Calculated properties

Compound & Space group & System & experimental value & Method & Remark & Calculated band gap [eV] \\
\hline
Al$_3$Cu$_3$Ni$_2$ & P$\bar{6}$2m & - & - & HSEsol & - & 0.00 \\
La3MnInS7 & P63 & - & - & DFT-HSE06 & not the ground state; doubtful & 2.95 \\
Cu$_5$Au$_4$Pt & P4/mmm & (110) slab, 7.9 Å film & - & DFT-HSE06 & - & 0.00 \\
BiInS$_2$ & - & (100)-oriented slab, about 12 Å thick (on the ordered crystal's own axes), with O for the outermost S & - & DFT-r2SCAN & - & 0.00 \\
Zn$_4$CdS$_2$Te$_3$ & Cm & - & - & DFT-HSE06 & - & 1.84 \\
Ni$_3$IrB$_2$ & - & (100)-oriented slab, about 11 Å thick ({111} on the underlying cubic axes), with Co for the outermost Ir & - & DFT-PBEsol & - & 0.00 \\
YB$_6$ & Pm$\bar{3}$m & (110) slab, 11.5 Å film & - & HISS & - & 0.00 \\
NiLi$_2$KO$_2$ & I4/mmm & - & - & DFT-HSE06 & doubtful & 3.42 \\
B1 InAs & - & (001) slab, 11.3 Å film & bulk InAs (phase not stated): band gap 0.36 eV (300 K, thermal band gap) & r²SCAN+SOC & - & 0.00 \\
PdFeMn$_2$Ti$_4$ & I$\bar{4}$m2 & - & - & BEEF-vdW & - & 0.00 \\
AuNbTi & P4/nmm & (100) slab, 8.3 Å film & - & rMS-RPBEl & - & 0.00 \\
In3Bi3Se8 & R-3m & - & - & v2-sregTM & - & 0.00 \\
InMgCa$_3$ & Cmcm & (001) slab, 10.9 Å film & - & DFT (LDA) & - & 0.00 \\
CsBr & P6$_3$/mmc & - & CsBr (Pm-3m): band gap 7.3 eV & DFT-HSE06 & - & 5.07 \\
Sn$_6$Au$_3$Ni$_2$Co & C2/m & (100) slab, 6.3 Å film & - & HSE03 & - & 0.00 \\
CuAs$_2$Se & P3m1 & - & - & HSE06+D3(BJ) & - & 0.00 \\
Sn$_2$Pb$_3$Se$_2$Te$_3$ & R3m & (11$\bar{2}$0) slab, 6.6 Å film & - & DFT-r2SCAN & - & 0.69 \\
Bi$_2$CoTi$_4$ & I4/mcm & (101) slab, 10.9 Å film & - & HSEsol & - & 0.00 \\
Al$_4$Ni$_5$Zr & P4/mmm & (110) slab, 8.2 Å film & - & HISS & - & 0.00 \\
Cu$_3$YP$_2$ & P$\bar{3}$m1 & - & - & DFT-HSE06 & - & 0.00 \\
CdCu$_2$SiS$_2$Te$_2$ & Fmm2 & (110) slab, 11.5 Å film & - & HSEsol & - & 1.95 \\
Cu$_4$NaSeS$_3$ & P3m1 & - & - & DFT-PBEsol & - & 0.00 \\
SnTeS$_4$ & Pmn2$_1$ & free-standing 2D crystal, 4 layers & - & HSE06+D3(BJ) & - & 1.32 \\
Ni$_4$Rh & I4/m & (110) slab, 11.9 Å film & - & DFT (LDA) & - & 0.00 \\
SnAgSiP$_3$ & P1 & - & - & DFT-HSE06 & - & 0.23 \\
CeFe2P2 & I4/mmm & - & - & DFT-PBEsol & - & 0.00 \\
La6RuSn2 & P-62m & - & - & DFT-PBEsol & - & 0.00 \\
NiCo$_3$ & Pm$\bar{3}$m & (111) slab, 8.0 Å film & - & DFT-HSE06 & - & 0.00 \\
PbO2 & Pnma & (001) surface, 5.6 Å film & bulk PbO2 (β, P42/mnm): optical gap 1.7 eV & DFT-PBEsol & doubtful: the gap is so narrow that the bands may be crossed or inverted & 0.08 \\
Mo$_4$W$_3$Nb$_4$ & - & (110)-oriented slab, about 9 Å thick (on the ordered crystal's own axes), with Co for the outermost W & - & HSEsol & - & 0.00 \\
ZnCrTi$_2$ & P4/mmm & (110) slab, 8.7 Å film & - & DFT-HSE06 & - & 0.00 \\
Pt$_8$Co & I4/mmm & (100) slab, 16.5 Å film & - & PBEsol+DMFT & - & 0.00 \\